Computed values

Crystal & Space group & Case & Theory & Remark & Result & expt. \\
\hline
VHfS2Se2 & - & isolated sheet, uniaxial strain of +2% parallel to the shortest primitive vector, no Poisson relaxation & GGA-PBEsol & - & density of states N(E) averaged over approximately EF ± 0.2 eV 0.512 states/eV per atom; spin polarization P close to the Fermi level 82.09 %; maximum local spin moment 1.078 μ_B; total energy per atom referenced to zero strain 2.876 meV per atom; in-plane uniaxial stress (+ tensile, − compressive) 1.396 N/m & - \\
zirconium(IV) silicate (ZrSiO4) & P-3m1, trigonal & - & SevenNet-0 (machine-learned potential) & - & enthalpy of formation -2.82 eV atom⁻¹ & ZrSiO4 (phase not stated): formation enthalpy -3.493 eV/atom (298 K) \\
TaMoP2Cl2 & P-6m2 & - & PBE+D3(BJ) & - & cell parameter a 3.085 Å; cell length c 12.61 Å; mass per unit volume 6.548 g/cm3; avg. NN distance rNN 2.490 Å & - \\
stage-1 rubidium graphite & - & -0.75% [010] uniaxial strain & GGA-PBE & - & calculated energy band gap 0.00 eV & unstrained RbC8 (Fddd): band gap 0 eV (a metal, no gap) \\
ScNbSe4 & P-6m2, hexagonal & - & PBE+D3(BJ) & - & atomic volume 22.3 A^3/atom & - \\
ordered Mg0.25Zn0.75O & P-43m, cubic & -3% [001] uniaxial strain & GLLB-SC & - & calculated smallest valence-to-conduction band gap at the same k-point 3.074 eV & Mg0.25Zn0.75O (alloy, wurtzite, P63mc): band gap 3.8 eV (film, 300 K, optical absorption) \\
W4AlN5 & I4/m, tetragonal & under 3 GPa & GGA-PBEsol & doubtful & density of states N(E) averaged over approximately EF ± 0.2 eV 0.215 states/eV per atom & - \\
GdRu4In2Sn4 & I-42m, tetragonal & - & PBE+U & - & cell parameter a 7.029 Å; cell length c 9.694 Å & - \\